Calculated properties

With r2SCAN+D3(BJ), we obtain for NaLiGeF6 [P312] a volume of 11.8 Å³ per atom.
With DFT-r2SCAN, we obtain for tetragonal Cd3S4Sn [I-42m] a lowest optical phonon at the zone centre (negative if imaginary) of 39.85 cm⁻¹, a mean electronic relative permittivity of 6.230 and a long-wavelength refractive index (mean over directions) of 2.496.
Calculations on KAg3TiSe4 [P-43m] with DFT-PBEsol yield a bulk modulus of 36 GPa.
Calculations on rhombohedral F6NiPt [R-3] with DFT (LDA) yield a highest zone-centre vibration of the computed cell of 586.6 cm⁻¹ and a largest spin moment on one atom of 1.546 μB.
With r2SCAN+SOC, we obtain for monoclinic Nb2PtTa2 [Cm] (+2.4% uniaxial deformation along [010]) a density of states within about 0.2 eV of the Fermi level of 0.752 states/eV per atom.
With DFT-HSE06, we obtain for rhombohedral H6Li2MgZn [R3] a volume of 8.9 Å³ per atom.
Calculations on ZrTiVN3 [Imm2] with DFT-HSE06 yield a theoretical band gap of 0.00 eV.
Calculations on tetragonal H4KNa3Pt2 [P-4m2] with WC yield a bulk modulus of 22 GPa.
Calculations on Sc3SeP2 [Immm] with DFT-r2SCAN yield a density of 3.960 g/cm³, a mean distance to the nearest neighbour of 2.629 Å, a lattice constant a of 3.781 Å, a lattice constant b of 5.361 Å, a lattice constant c of 11.41 Å and a mean distance from the P site to its 6 nearest neighbours of 2.651 Å.
Calculations on Pb4Se3S [Pm-3m] with PET-OMAD-S (machine-learned potential) yield a volume of 27.8 Å³ per atom.
With DFT-PBEsol, we obtain for rhombohedral LiNaSbTl [R3m] (remark: doubtful: it relaxed to a cell whose proportions differ from the given one's by over 8%) a bulk modulus of 18 GPa.
Calculations on InGa2TeSe2 [P3m1] (+3.6% biaxial strain in the (0001) plane, other dimensions held) with rVV10 yield an energy relative to the unstrained cell of 19.25 meV/atom and a mean in-plane stress, positive in tension of 2.699 GPa.
Calculations on aluminum nitride (-1% uniaxial deformation along [0001]) with MEAM (force field) yield an energy relative to the unstrained cell of 0.767 meV/atom and a uniaxial stress, positive in tension of -2.323 GPa.
Calculations on tetragonal LiO4SbZn [I-4] with DFT-r2SCAN yield an energy of formation of -1.58 eV per atom.
With DFT-r2SCAN, we obtain for tetragonal AlCo2Ni [P4/mmm] (pressure: 3 GPa) a net moment of 0.78 μB per atom.
With DFT-PBEsol, we obtain for trigonal PbSSeZn [P3m1] (remark: without LO-TO splitting) a top optical phonon of 319 cm⁻¹.
With OFR2, we obtain for V5Mo [P-3m1] (-1.2% biaxial strain in the (0001) plane) a volume of 13.4 Å³ per atom.
With GW (G0W0 from PBEsol), we obtain for cubic Rh3V [Pm-3m] a theoretical band gap of 0.00 eV.
Calculations on rhombohedral AuCa2N [R-3m] with CAM-B3LYP yield a theoretical smallest direct gap of 4.177 eV.
With PET-OMAD-S (machine-learned potential), we obtain for monoclinic Be2MgSe3 [Cc] a volume of 19.6 Å³ per atom.
With DFT (LDA), we obtain for cinnabar (mercuric sulfide) [P3221] (+1.5% [0001]/[1-100] shear strain) (remark: without LO-TO splitting) a top optical phonon of 308 cm⁻¹. In the lab, unstrained HgS (P3121) shows a highest zone-centre phonon of 342 cm⁻¹ (Raman and infrared spectroscopy).
With DFT-r2SCAN, we obtain for orthorhombic Mo2NbReSe8 [Pmm2] a density of states within about 0.4 eV of the Fermi level of 0.403 states/eV per atom.
With PET-OMat-S+D3(BJ) (machine-learned potential), we obtain for Ga3AlN2P2 [Cm] (-0.75% uniaxial strain along [010]) (remark: without LO-TO splitting) a top optical phonon of 562 cm⁻¹.
With optPBE-vdW, we obtain for monoclinic NaPS [P21/m] a volume of 22.7 Å³ per atom.